Computed values

Sr2Sc2O5 in C2/m / N12 / E_f -3.06 eV/atom
ZrF₄ (zirconium(IV) fluoride) in Fdd2, no. 43 / PBEsol / total (electronic + ionic) dielectric constant 9.1
RbK4CuSb2 in R-3m / HSE06 / average volume per atom 37.1 Å^3/atom
CdHfN₂ in P3m1, no. 156 / HISS / elastic stiffness coefficient c13 99.64 GPa / elastic stiffness coefficient c33 388.8 GPa / elastic stiffness coefficient c44 35.29 GPa / VRH Poisson's ratio 0.328 / speed of sound (longitudinal, polycrystalline) 5.473 km s⁻¹ / shear sound speed (polycrystalline) 2.768 km s⁻¹
CoNi₅ in P6̄2m, no. 189, at the lattice parameters of CoPd₅ / PBEsol+DMFT / calculated bandgap energy 0.00 eV
spinel nickel orthogermanate, under biaxial strain of -2% in the (001) plane / PET-OMat-S (machine-learned potential) / lowest zone-center optical phonon frequency (negative if imaginary) 145.4 cm^-1
omega-phase zirconium / PET-MAD-S 1.6 (machine-learned potential) / average volume per atom 23.2 Å^3/atom [observed: Zr (Im-3m): volume 23.72 Å³/atom (diffraction)]
W₂IrNi in Pmm2, no. 25, uniaxial [100] strain of -3% / r2SCAN / mean density of states in a window of roughly ±0.2 eV centred on E_F 0.624 states/eV per atom / mean Fermi speed 4.353 10⁵ m/s / E_strain 20.67 meV per atom / uniaxial stress σ (positive in tension) -16.43 GPa
YPt₃Ge in P4mm, no. 99 / PBEsol / in-plane ρλ product 16.49 10⁻¹⁶ Ω m² / c-axis resistivity scaling figure of merit (ρ_0λ) 10.96 10⁻¹⁶ Ω m² / VRH Poisson's ratio 0.324 / speed of sound (longitudinal, polycrystalline) 3.846 km s⁻¹ / shear sound speed (polycrystalline) 1.962 km s⁻¹ / elastic Debye temperature θ_D 248.3 K
In₅P₂As₂Sb in R3m, no. 160 / PBEsol / average volume per atom 28.2 Å^3/atom
Ta₆AlSn in Pm3̄, no. 200 / rSCAN / mean density of states in a window of roughly ±0.2 eV centred on E_F 1.264 states/eV per atom
Mg₄ZnO₅ in C2/m, no. 12 / PBEsol / E_f -2.54 eV/atom
KBaBi in F4̄3m, no. 216 / AM05 (remark: doubtful: it includes the strain energy of another functional's geometry) / E_f -0.66 eV/atom
Sr₄Ir₄CdInSi₂ in I4mm, no. 107 / OFR2 / E_f -0.52 eV/atom
Tl2PbBr2I2 in C2/m / PBEsol / E_f -0.85 eV/atom
MgCd₂Se₂Te in Cm, no. 8 / GW (G₀W₀@PBEsol) / calculated bandgap energy 1.57 eV
In₄Sb₃P in Cm, no. 8 / BEEF-vdW (remark: without LO-TO splitting) / highest Γ-point phonon frequency 260 cm^-1
HfZrGe2O8 in I-4m2, +3% biaxial strain in the (100) plane, other dimensions held / MGGAC / calculated bandgap energy 4.96 eV
WAuNi₂ in I4̄m2, no. 119 / EAM (force field) / average volume per atom 13.8 Å^3/atom
PdAu₂Sn₄ in R3̄m, no. 166 / LDA / average volume per atom 22.3 Å^3/atom
LaTaN₂O in Fmm2, no. 42 / PBEsol / electron band mass 0.36 m_e
Gd₂La₂ON₃ in Pm, no. 6 / LDA+U / net spin moment 1.76 Bohr magnetons per atom
Ba3SSe2 in Immm / PBEsol / E_f -2.09 eV/atom
CaSnF₆ in P312, no. 149 / GW (G₀W₀@PBEsol) / calculated bandgap energy 9.69 eV